Compound & Method & Result & experimental value \\
\hline
CsCl-type LuIr & LAK & m$_{spin}$(Ir) 0.47 μB & - \\
D022 VNi$_3$ & PET-OMat (a learned potential that was trained on PBE), at its own relaxed structure and not DFT's & V/N 11.2 Å³/atom & volume 11.31 Å³/atom (diffraction) \\